How well do first-principles methods describe C6H6AsBrO3 (P21/c)?

Volume
- measured: 11.80 Å³/atom (200 K, diffraction)
- calculated, r2SCAN+rVV10: 11.21 Å³/atom